{"formula": "rutile GeO₂ (1 1 0) surface", "case": "15.6 Å film", "experiment": "bulk GeO2 (rutile, P42/mnm): band gap = 4.68 eV (10 K, optical absorption)", "xc": "r2SCAN+rVV10", "calculated energy band gap [eV]": 2.14}